Within RPBE, L12 Cu₃Au is found to have a cell length a of 3.8224 Å. In experiments on it, a = 3.76 Å (Cu3Au type (L1_2)).
wurtzite Al0.75Sc0.25N with Y on 16.7% of the cation sites ((0001) film at 0% biaxial strain, one quasi-random Al28Sc12Y8N48 cell) was studied in r2SCAN (remark: not checked against measurements), where its cell length a equals 3.354 Å and its c lattice parameter equals 5.079 Å.
Zr-alloyed SrTiO₃ perovskite with 1 Zr on the Ti sublattice per 4 formula units ((110) film at +2% biaxial strain, space group P1, pseudocubic axes a ≤ b) was studied in LDA (remark: not checked against measurements; for one orientation of the dopants), where its a-axis length equals 3.913 Å, its b-axis length equals 3.919 Å, its unit cell parameter c equals 3.986 Å, its unit-cell volume per formula unit (V/Z) equals 61.08 Å^3, its average bond angle at the anions bridging octahedra equals 165.5 ° and its greatest deviation of any interaxial angle from 90° equals 2.1 °.
Within r2SCAN, hexagonal Laves phase ReBe₂ is found to have a cell length a of 4.3567 Å and a unit-cell parameter c of 7.1087 Å. As measured, ReBe2 (P63/mmc) has a = 4.354, c = 7.101 Å (MgZn2 type).
Within PBEsol, Hf-alloyed SrTiO₃ perovskite with 1 Hf on the Ti sublattice per 4 formula units ((001) film clamped to the lattice of SrVO3, space group P4, pseudocubic axes a ≤ b) (remark: not checked against measurements; for one orientation of the dopants) is found to have an a-axis length of 3.811 Å, a b-axis length of 3.811 Å, a unit cell parameter c of 4.081 Å, a unit-cell volume per formula unit (V/Z) of 59.26 Å^3 and an average bond angle at the anions bridging octahedra of 165.4 °.
Within r2SCAN, B2 nickel beryllide (remark: the lattice has imaginary phonons at 295 K in one or more functionals) is found to have a cell length a of 2.5885 Å. In experiments on it, a = 2.62 Å (CsCl type, 298 K).
Within r2SCAN, L12 ZrIr3 in Pm-3m is found to have a cell length a of 3.956 Å. In the lab, it shows a = 3.943 Å (diffraction).
Within HSE06, polar orthorhombic ZrO₂ (space group 29) with cation-site Sm at 18.8% and compensating O vacancies on 4.69% of the O sublattice (stress-free, one quasi-random Zr26Sm6O61 cell) (remark: not checked against measurements; the polar phase is strongly distorted) is found to have a cell length a of 5.276 Å, a b-axis lattice constant of 5.155 Å and a c lattice parameter of 5.184 Å.
h-BN-like GaN with 8.33% Er substitution on the cation sublattice, layers constrained to be planar (stress-free, one quasi-random Ga44Er4N48 cell) was studied in LDA (remark: not checked against measurements), where its cell length a equals 3.338 Å and its c lattice parameter equals 4.656 Å.
Within r2SCAN, GaN (wurtzite), Li content 8.33% and Ta content 8.33% of cation sites (stress-free, one quasi-random Ga40Li4Ta4N48 cell) (remark: not checked against measurements) is found to have a cell length a of 3.225 Å and a c lattice parameter of 5.182 Å.
Sc-substituted wurtzite AlN (50% of all cation sites) with neighboring c-plane cation layers filled one by one (stress-free, Al24Sc24N48 cell) was studied in HSE06, where its cell length a equals 3.305 Å and its c lattice parameter equals 5.197 Å.
Within r2SCAN+rVV10, AlN (wurtzite), Zn content 33.3% and V content 16.7% of cation sites (stress-free, one quasi-random Al24Zn16V8N48 cell) (remark: not checked against measurements) is found to have a cell length a of 3.166 Å and a c lattice parameter of 5.060 Å.